{"compound": "SnPb3O6", "space_group": "R3", "method": "optPBE-vdW", "heat of formation [eV per atom]": -1.37}
{"compound": "Fe₂Au₅Si", "space_group": "Pbam", "method": "optB86b-vdW", "remark": "not the ground state", "net magnetization [μB per atom]": 0.73}
{"compound": "La₅Bi₄As", "space_group": "Immm", "method": "DFT-r2SCAN", "D_calc [g/cc]": 7.534, "nearest-neighbor distance averaged over all atoms [angstrom]": 3.244, "a-axis lattice constant [angstrom]": 4.623, "b-axis lattice constant [angstrom]": 6.580, "c [angstrom]": 23.26, "mean bond length between the Bi site and its 6 nearest neighbours [angstrom]": 3.307}
{"compound": "ordered Hf₀.₂₅Zr₀.₇₅S₂", "space_group": "C2/m", "method": "r2SCAN+D3(BJ)", "shortest Hf nearest-neighbour distance [angstrom]": 2.536, "maximum first-shell Hf–neighbour separation r_max [angstrom]": 2.541}
{"compound": "Fe₂CrCSn", "space_group": "P4/mmm", "system": "+1% (001) biaxial strain", "method": "MACE-MPA-0 (machine-learned potential)", "elastic strain energy [meV/atom]": 2.781, "half-trace of the in-plane stress tensor (compression negative) [GPa]": 3.627}
{"compound": "VRh3", "space_group": "P63/mmc", "method": "mBEEF", "N(E) within ~0.2 eV of EF [states/eV per atom]": 0.550}
{"compound": "RnF₃", "space_group": "P2₁/c", "system": "at the lattice parameters of XeF₃", "method": "HISS+SOC", "remark": "doubtful", "hole effective mass (harmonic mean over directions) [m_e]": 7.716}
{"compound": "cubic BaSnO3", "space_group": "Pm-3m", "system": "at 2 GPa", "experiment": "BaSnO3 (Pm-3m) at ambient pressure: volume = 13.87 Å³/atom (diffraction)", "method": "DFT-HSE06", "average volume per atom [Å^3/atom]": 13.9}
{"compound": "ordered In₀.₂Al₀.₈As₀.₂P₀.₂Sb₀.₆", "space_group": "P1", "system": "P1 ordered phase, 80% dissimilar pairs", "method": "RS-DDH", "calculated bandgap energy [eV]": 1.21}
{"compound": "Ti₃Cu₂In₃", "space_group": "P6̄2m", "method": "rVV10", "net magnetization [μB per atom]": 0.06}
{"compound": "rutile tin dioxide", "experiment": "band gap = 3.47 eV (298 K)", "method": "GLLB-SC", "calculated bandgap energy [eV]": 3.02}
{"compound": "YbPd₃B₂", "space_group": "P6/mmm", "method": "DFT-PBEsol", "average volume per atom [Å^3/atom]": 13.6}
{"compound": "ordered Sn₀.₂₅Ge₀.₇₅S₀.₂₅Se₀.₇₅", "space_group": "I4mm", "method": "TM", "remark": "doubtful: it includes the strain energy of another functional's geometry", "heat of formation [eV per atom]": -0.23}
{"compound": "ordered In₀.₄Ga₀.₆P", "space_group": "Cm", "method": "GFN1-xTB (tight binding)", "isotropic shear modulus μ (Hill approximation) [GPa]": 35.01, "VRH-averaged elastic modulus E [GPa]": 90.39, "Poisson's ratio νH in the Hill approximation": 0.291, "Vickers hardness HV from an empirical formula [GPa]": 5.287, "longitudinal sound velocity vl (polycrystalline) [km/s]": 5.336, "transverse sound velocity vt of the polycrystalline aggregate [km/s]": 2.898}
{"compound": "VCu₃", "space_group": "P6₃/mmc", "method": "WC", "net magnetization [μB per atom]": 0.00}
{"compound": "molybdenum digermanide", "space_group": "P6₂22", "system": "-1.5% (0001) biaxial strain", "method": "DFT-HSE06", "calculated direct band gap [eV]": 0.875, "elastic strain energy [meV/atom]": 7.568, "half-trace of the in-plane stress tensor (compression negative) [GPa]": -5.631}
{"compound": "TiRuAl", "space_group": "Amm2", "method": "DFT (LDA)", "N(E) within ~0.4 eV of EF [states/eV per atom]": 1.044}
{"compound": "CsCl-type PdAl", "system": "+1.6% (001) biaxial strain", "method": "MS-PBEl", "N(E) within ~0.2 eV of EF [states/eV per atom]": 0.315, "mean Fermi velocity ⟨vF⟩ [10⁵ m/s]": 10.49}
{"compound": "Ni₆Cu₅Al", "space_group": "Immm", "system": "-2% strain applied along the [010] axis", "method": "PET-OMat-S (machine-learned potential)", "elastic strain energy [meV/atom]": 0.830, "stress along the uniaxial loading direction (positive for tension) [GPa]": -1.079}
{"compound": "ordered Cs₁.₅K₀.₅AgP", "space_group": "Pm", "method": "PET-MAD-S 1.6+D3(BJ) (machine-learned potential)", "bulk elastic modulus [GPa]": 22}
{"compound": "Pt₂B", "space_group": "P4/mmm", "method": "MS-B86bl", "calculated bandgap energy [eV]": 0.00}
{"compound": "CaLaPd2As2", "space_group": "P-3m1", "method": "PET-OMat-S (machine-learned potential)", "isotropic shear modulus μ (Hill approximation) [GPa]": 26.93, "VRH-averaged elastic modulus E [GPa]": 72.16, "stiffness matrix element C11 [GPa]": 144.2, "stiffness matrix element C12 [GPa]": 94.23, "stiffness matrix element C13 [GPa]": 42.86, "stiffness matrix element C33 [GPa]": 82.71}
{"compound": "Sb₂CrO₂S₃", "space_group": "I4/mmm", "system": "spin-paired calculation", "method": "DFT-r2SCAN", "N(E) within ~0.4 eV of EF [states/eV per atom]": 0.798}
{"compound": "Zr2TaMn3", "space_group": "P4/mmm", "system": "on the lattice of Ti2TaMn3", "method": "DFT-r2SCAN", "spin polarisation near the Fermi level [%]": -51.43}